Calculated properties

We ran HSEsol on a (10-10) film of Li$_3$LaAs$_2$ (roughly 11 angstroms thick) and found that its electron affinity χ is 3.5 eV.
We ran PET-MAD-S 1.6 (machine-learned potential) on ordered Cd$_{0.25}$Hg$_{0.75}$Sn$_{0.5}$Si$_{0.5}$P$_2$ in C2 and found that its compression modulus is 68 GPa.
When a (110) slab of Ba$_4$MgIn in P4/mmm (12.0 Å thick) is calculated with GGA-PBEsol, the specific surface energy is 0.4 J/m2.
We ran GGA-PBEsol on a (10-10) slab of Nb$_2$PtAl$_3$ in P6$_3$/mmc (4.5 Å thick) and found that its specific surface energy is 2.2 J/m2.
When a neutral Nb interstitial in K3HfNb2O9 in P-3m1 (30-atom cell, from the pure elements) is calculated with r²SCAN, the E$_f$ is -0.9 eV.
When a (010) slab of Sn$_3$GeSi$_2$ in Cm (8.5 Å layer with hydrogen surface passivation) is calculated with rMS-RPBEl, the VBM depth below vacuum is 4.5 eV.
We ran PBEsol+DMFT on a 2D form of FeCoTe4 in P2/m, no. 10 (1-layer-thick film) and found that its largest screened d-shell local moment in the paramagnetic phase is 1.551 μB, its largest instantaneous d-shell magnetic moment is 2.133 μB and its quasiparticle mass enhancement 1/Z is 2.748.
When the (11-20) surface of Ti2AgAl3 in P3m1 (4.4 Å film) is calculated with HSE, the calculated energy gap is 0.0 eV.
We ran mBJ on GeCu$_2$O$_4$ in C2/c and found that its largest local magnetic moment (spin contribution) is 0.779 μB. Measurements on GeCu2O4 (I41/amd) find an ordered moment of 0.89 μB (for Cu, 2 K, neutron powder diffraction).
When Ti3Nb2 in I4/mmm is calculated with SG4, the N(E) within ~0.4 eV of E$_F$ is 1.621 states/eV per atom.
When As$_2$SSe$_2$ in R-3m is calculated with HSE06+D3, the calculated energy gap is 1.0 eV. In experiments on As2SSe2 (amorphous), the optical gap is 1.94 eV.
When a (110) slab of Ru$_3$CoNiAl$_5$ in P4mm (8.3 Å thick) is calculated with r²SCAN, the N(E) within ~0.2 eV of E$_F$ is 0.696 states/eV per atom.
We ran HSE on Ga$_5$Al$_7$ in C2/m and found that its N(E) within ~0.4 eV of E$_F$ is 0.342 states/eV per atom.
When orthorhombic TlO$_4$Cl in Pnma is calculated with SevenNet-0 (machine-learned potential) (remark: doubtful: it relaxed to a cell whose proportions differ from the given one's by over 8%), the V/N is 18 Å^3/atom. As measured, it has a volume of 17.02 Å³/atom (diffraction).
When a (010) slab of CaV$_2$O$_6$ in C2/c (9.8 Å thick) is calculated with GGA-PBEsol, the VBM depth below vacuum is 7.8 eV.
We ran MACE-MPA-0 (machine-learned potential) on CaTaNO2(100) surface in I4/mcm, no. 140 (8.1 Å thick layer) and found that its specific surface energy is 1.0 J/m2.
We ran r2SCAN+rVV10 on Ir2Pd2CoNi3Si4 in Fmm2 and found that its V/N is 12 Å^3/atom.
When a (11-20) slab of Cr$_3$N in P6$_3$22 (11.5 Å thick) is calculated with r²SCAN, the N(E) within ~0.2 eV of E$_F$ is 0.896 states/eV per atom.
We ran r2SCAN+rVV10 on the I$_{\mathrm{S}}$ defect (next to 2 Pd and 1 S) in PtPdS$_4$ in P2$_1$/c (I doping level: 3.12%) and found that its a-axis length is 7.957 Å, its cell parameter along the b axis is 5.452 Å, its unit-cell edge length c is 5.551 Å, its average distance from the dopant site to its 3 nearest neighbors is 2.678 Å and its atomic volume change ΔΩ/Ω$_0$ is 2.480 %.
We ran DFT-LDA on a (101) slab of Ti$_2$MoGe$_2$ in P4/mbm (12.3 Å thick) and found that its N(E) within ~0.2 eV of E$_F$ is 0.669 states/eV per atom.
We ran r²SCAN on a neutral Sc vacancy (site 5 of 5) in Sc12GaAl3 in P4/mmm (32-atom cell) and found that its N(E) within ~0.4 eV of E$_F$ is 1.236 states/eV per atom.
We ran MACE-MPA-0 (machine-learned potential) on Y$_3$AuZn$_2$Ga$_3$ in P-62m and found that its modulus of rigidity (Hill average) is 39.61 GPa, its Young's modulus E in the Hill approximation is 101.9 GPa, its elastic constant C$_{11}$ is 121.0 GPa, its elastic constant C$_{12}$ is 51.49 GPa, its elastic constant C$_{13}$ is 62.23 GPa and its elastic constant C$_{33}$ is 123.8 GPa.
We ran r2SCAN+SOC on Au substituting for Ti (15-fold site) in Ti5Si3 in P63/mcm (1 in 20) and found that its N(E) within ~0.4 eV of E$_F$ is 0.650 states/eV per atom.
We ran r²SCAN on the Al$_{\mathrm{Si}}$ defect (site 5 of 5) in Ti$_3$Si$_5$C$_8$ in Cm (1/10 substitution) and found that its a-axis length is 21.28 Å, its cell parameter along the b axis is 3.183 Å, its unit-cell edge length c is 5.598 Å, its average distance from the dopant site to its 4 nearest neighbors is 1.997 Å and its atomic volume change ΔΩ/Ω$_0$ is 0.979 %.
When a (001) slab of inverse trirutile WV$_2$O$_6$ (17.2 Å thick) is calculated with r²SCAN (remark: doubtful: it includes the strain energy of another functional's geometry), the specific surface energy is 1.7 J/m2.
We ran r²SCAN on cubic double perovskite Sr$_2$AlTaO$_6$ and found that its a-axis length is 7.794 Å. In the lab, it shows a = 7.795 Å (polycrystal).
When ordered TiPtCuIn$_{0.5}$Al$_{0.5}$ in P-4m2 is calculated with HSE, the N(E) within ~0.4 eV of E$_F$ is 0.276 states/eV per atom.
We ran WC on the (101) surface of BaCo2N2 in I4/mcm (7.5 Å film) and found that its N(E) within ~0.2 eV of E$_F$ is 0.504 states/eV per atom.
We ran GGA-PBEsol on Cs$_2$Ca$_2$H$_2$Cl$_3$F in Fmmm and found that its V/N is 25 Å^3/atom.
We ran GGA-PBEsol on a (100) slab of Fr$_4$OCl$_2$ in I4/mmm (11.6 Å thick) and found that its electron affinity χ is 1.5 eV.
We ran r²SCAN on the Ti$_{\mathrm{W}}$ defect in HfTaW$_2$Si$_2$ in Fmm2 (Ti doping level: 8.33%) and found that its a-axis length is 5.053 Å, its cell parameter along the b axis is 8.738 Å, its unit-cell edge length c is 8.513 Å, its average distance from the dopant site to its 15 nearest neighbors is 3.001 Å and its atomic volume change ΔΩ/Ω$_0$ is 0.312 %.
When a (0001) slab of Co$_3$Ga$_2$Al$_2$ in R-3m (6.4 Å thick) is calculated with HISS (remark: doubtful), the vacuum work function is 4.6 eV.